Calculated properties

We ran PET-OMAD-S (machine-learned potential) on Hf3InN (Pm-3m) and found that its wavenumber of the lowest-lying optical phonon at the Brillouin zone centre (negative if imaginary) is 129.4 cm⁻¹.
We ran DFT (LDA) on AgCu₂Al (P4/mmm, No. 123) and found that its calculated band gap is 0.00 eV.
When SnSi3 (P-4m2) (on the lattice of GeSi3) is calculated with DFT (LDA), the calculated band gap is 0.00 eV.
When La₂NiSb (Pnma, No. 62) is calculated with PET-OMat-S (machine-learned potential) (remark: without LO-TO splitting), the highest-frequency Γ mode without LO–TO splitting is 172 cm⁻¹.
When Ca₂YO₃ (P3̄m1, No. 164) is calculated with r²SCAN+D3(BJ)-ATM, the formation energy from the elements is -3.21 eV per atom.
When MnCoPd2Ni8 (P-1) (+1.6% biaxial strain in the (001) plane) is calculated with PBEsol+DMFT, the largest persistent d-electron local moment in the paramagnet is 3.815 μ_B and the largest instantaneous d-shell magnetic moment is 3.925 μ_B.
We ran rVV10 on HfZrVS₆ (Cm, No. 8) (alternating spin-up and spin-down (110) planes) and found that its magnetic moment per atom is 0.00 μB/atom.
We ran DFT-r2SCAN on monoclinic barium bismuthate (C2/m, No. 12) ([001] axis strained uniaxially by +1.5%) and found that its calculated Eg^dir is 1.284 eV.
When CsRbV₂N₄ (F4̄3m, No. 216) ((001) plane strained biaxially by -3.6%) is calculated with MS-PBEl, the strain energy is 18.99 meV per atom and the mean biaxial stress (tension positive) is -4.413 GPa.
When GeW₄Se₁₀ (P3̄m1, No. 164) is calculated with DFT-HSE06, the DOS within ~0.4 eV of EF is 0.292 states/eV per atom.
We ran BEEF-vdW on Pt₄RhCu₅ (C2/m, No. 12) and found that its formation energy from the elements is -0.09 eV per atom.
We ran SevenNet-0 (machine-learned potential) on SrPtSb (P6₃/mmc, No. 194) and found that its bulk modulus K is 65 GPa.
We ran DFT-PBEsol on Hf₃Si₃N₈ (R3, No. 146) (+4.5% (0001) biaxial strain, out-of-plane dimension fixed) and found that its average nearest-neighbor distance ⟨dNN⟩ is 1.828 angstrom, its d_min(N–first shell) is 1.729 angstrom and its longest N bond length in the first coordination shell is 1.986 angstrom.
When YPo (P6₃/mmc, No. 194) is calculated with DFT-PBEsol, the volume per atom is 30.6 Å³ per atom. Measurements on YPo (Fm-3m) find a volume of 30.53 Å³/atom (diffraction).
When Hf₃Rh₂PdAl₃ (P6̄2m, No. 189) ((0001) plane strained biaxially by -2%) is calculated with LAK, the calculated band gap is 0.00 eV.
When magnesium indium oxide (MgIn₂O₄) (Cmce, No. 64) is calculated with SevenNet-l3i5 (machine-learned potential), the formation energy from the elements is -1.75 eV per atom.
We ran DFT-PBEsol on β-BaCu₂S₂ ([110] axis strained uniaxially by -0.75%) and found that its wavenumber of the lowest-lying optical phonon at the Brillouin zone centre (negative if imaginary) is 72.97 cm⁻¹.
When Fe₇Si₂O₁₂ (C2/c, No. 15) is calculated with rMS-RPBEl, the formation energy from the elements is -1.45 eV per atom.
When InGa4PSb4 (I-4) is calculated with DFT-PBEsol, the formation energy from the elements is -0.14 eV per atom.
When Cu₃AgNb₄O₁₂ (P1, No. 1) (7.5 GPa) is calculated with DFT-r2SCAN, the longest O bond length in the first coordination shell is 2.210 angstrom and the dilatation ΔV/V is -3.771 %.
We ran PBEsol+DMFT on MnPb4 (Fmmm) (+2% biaxial strain in the (001) plane) (remark: not the ground state) and found that its largest persistent d-electron local moment in the paramagnet is 3.582 μ_B and its largest instantaneous d-shell magnetic moment is 3.708 μ_B.
When Y2MnZrS6 (R3) (+1.6% biaxial strain in the (10-10) plane) is calculated with DFT-PBEsol, the maximum spin magnetic moment on a single atom is 4.181 μ_B, the strain energy is 3.001 meV per atom and the mean biaxial stress (tension positive) is 1.434 GPa.
We ran PBEsol+SOC on MgVO₃ (Cmcm, No. 63) and found that its maximum spin magnetic moment on a single atom is 0.993 μ_B and its max. abs. orbital moment on a single atom is 0.024 μ_B.
We ran DFT-PBEsol on Ti₃Co₃NiPtAl₂ (Cm, No. 8) ([010] axis strained uniaxially by -2.4%) and found that its magnetic moment per atom is 0.09 μB/atom.